First-principles data

Calculations on Au on the Hf site (8-fold site) in Hf₅Si₃ (P6₃/mcm) (1 out of 20) with r2SCAN yield an electronic DOS in a window of about ±0.4 eV centered on the Fermi energy of 0.485 states/eV per atom.
Calculations on a (110)-oriented slab of ruthenium diboride (approximately 7 Å thick, with C on the outermost B sites) with vdW-DF-C09 yield a work function φ of 5.52 eV.
With PBEsol, we obtain for Y substituting for Sr (9-fold site) in Sr5Ag2Zn (Fmmm) (1 in 20) a ΔE_sub of 0.47 eV.
Calculations on a neutral Hf vacancy defect (site 2 of 2) in Hf₃GeO₈ (P2/m) (24-atom supercell, referenced to the pure elements) with PBEsol yield a defect formation enthalpy ΔHf of 17.09 eV.
With LDA, we obtain for TiRuPtAl (P4mm) an electronic DOS in a window of about ±0.4 eV centered on the Fermi energy of 0.628 states/eV per atom.
With TASK, we obtain for K₂HfH₆ (P6̄2m) a calculated electronic band gap of 5.14 eV.
With PBEsol, we obtain for Hf₂Ta₃Si₄ (P2₁/c) a formation energy per atom of -0.83 eV/atom.
Calculations on a (101̄0)-oriented surface of HfZr₂C₃ (P3̄m1) (5.7 Å thin film) with r2SCAN yield a surface energy of 3.86 J m-2.
With HSE06, we obtain for a neutral Mg antisite on the Ge site in MgGeP₂O₈ (C2/m) (48-atom simulation cell) a calculated largest energy gap near the Fermi level of 4.260 eV, a calculated E_gap (HOMO-LUMO) of 1.112 eV, a total spin magnetic moment of the cell of 2 Bohr magnetons and a maximum local spin moment of 0.450 Bohr magnetons.
Calculations on MgY₂Cd₄ (C2/m) with PBEsol yield a volume per atom of 23.4 Å³ per atom.
Calculations on Sn substituting for As in BaTiAs2O8 (P-3) (1 in 6) with vdW-DF-cx yield a total spin magnetic moment of the cell of 0.999 Bohr magnetons and a maximum local spin moment of 0.488 Bohr magnetons.
Calculations on ordered LaP₀.₅As₀.₅ (R3̄m) with MVS yield a calculated electronic band gap of 0.24 eV.
Calculations on Co₃PdNi₂ (P3m1) with MACE-MPA-0 (machine-learned potential) (remark: without LO-TO splitting) yield a highest phonon wavenumber at q = 0 (without LO–TO splitting) of 257 cm⁻¹.
With HSEsol, we obtain for Cu on the Fe site (next to 4 Fe and 8 Pt) in Fe₆CoPt₂Ni (P4mm) (16.7% Cu substitution) an electronic DOS in a window of about ±0.4 eV centered on the Fermi energy of 0.324 states/eV per atom, a spin polarization around the Fermi energy of -33.69 %, a total spin magnetic moment of the cell of 18.69 Bohr magnetons and a maximum local spin moment of 3.555 Bohr magnetons.
Calculations on a (101̄0)-oriented surface of Y₃IrAg₂ (P3̄m1) (4.3 Å thin film) with vdW-DF-C09 yield an electronic DOS in a window of about ±0.2 eV centered on the Fermi energy of 0.795 states/eV per atom.
With PBEsol, we obtain for a neutral C interstitial in TiCu6Al6 (C2/m) (26-atom cell, from the pure elements) a defect formation enthalpy ΔHf of 1.93 eV.
Calculations on Ga₂Al₂BAs₅ (Cm) with r2SCAN yield a calculated largest energy gap near the Fermi level of 1.076 eV and a calculated E_gap (HOMO-LUMO) of 1.076 eV.
With r2SCAN, we obtain for Nb on the Al site in D0c Pt₃Al (12.5% Nb substitution) an electronic DOS in a window of about ±0.4 eV centered on the Fermi energy of 0.490 states/eV per atom.
Calculations on Ti₂SnO₆ (P3̄1m) with PBEsol yield a C13 of 144.0 GPa, a C33 of 276.1 GPa, a C44 of 123.6 GPa, a Poisson's ratio from the Hill-averaged bulk and shear moduli of 0.275, a vL (polycrystal) of 8.200 km/s and an aggregate shear-wave velocity VS of 4.568 km/s.
With optPBE-vdW, we obtain for CaPb7Se8 (Fmm2) (close pair) (remark: doubtful: it includes the strain energy of another functional's geometry) a pair interaction energy E_int (negative values indicate attraction) of -0.014 eV.
With TM, we obtain for PtAs (P3̄m1) an electronic DOS in a window of about ±0.4 eV centered on the Fermi energy of 0.400 states/eV per atom.
Calculations on neutral interstitial O in AlSeO₄F (P1̄) (28-atom simulation cell) with DD-r²SCANH yield a calculated largest energy gap near the Fermi level of 7.636 eV and a calculated E_gap (HOMO-LUMO) of 7.636 eV.
Calculations on the (010) surface of Al2AsSb (Pmc21) (21.7 Å film) with HSE06 yield an average distance from each atom to its closest neighbor of 2.517 Å, a vertical distance between the film's topmost and bottommost nuclei of 19.81 Å and a smallest interatomic separation of 2.469 Å.
Calculations on TlSbO₄ (Cmmm) with AM05 yield a calculated electronic band gap of 0.00 eV.
Calculations on a neutral N vacancy defect (site 2 of 8) in ordered In₀.₃₇₅Ga₀.₁₂₅Al₀.₅N (Cm) (32-atom supercell, referenced to the pure elements) with r2SCAN yield a defect formation enthalpy ΔHf of 4.18 eV.
Calculations on a (010)-oriented surface of PtSeTe (C2/m) (8.0 Å thin film) with HSE06 yield a work function φ of 5.11 eV.
With BEEF-vdW, we obtain for a (001)-oriented surface of Ta₂RuPt (C2/m) (9.7 Å thin film) (remark: doubtful: it includes the strain energy of another functional's geometry) a surface energy of 2.35 J m-2.
When GaS (3-layer polytype, R-3m) is measured, the band gap is 2.55 eV (film, room-temperature photoluminescence). With r²SCAN+D3(BJ), we obtain for Mo on the Ga site in gallium monosulfide (R3̄m) (1 out of 14) a calculated largest energy gap near the Fermi level of 0.704 eV and a calculated E_gap (HOMO-LUMO) of 0.000 eV.
Calculations on Sr₂Co₃O₅ (Immm) with PET-OMat-S (machine-learned potential) yield a volume per atom of 13.1 Å³ per atom.
With PBEsol, we obtain for a (001)-oriented surface of TiNi₄P₂ (P4₂/mnm) (3.5 Å thin film) an electronic DOS in a window of about ±0.2 eV centered on the Fermi energy of 1.034 states/eV per atom.
Calculations on MgSn₂Sb₂ (Cmc2₁) with LDA yield a calculated electronic band gap of 0.00 eV.
Calculations on LaScIn (P4/nmm) with r²SCAN+SOC yield a formation energy per atom of -0.46 eV/atom.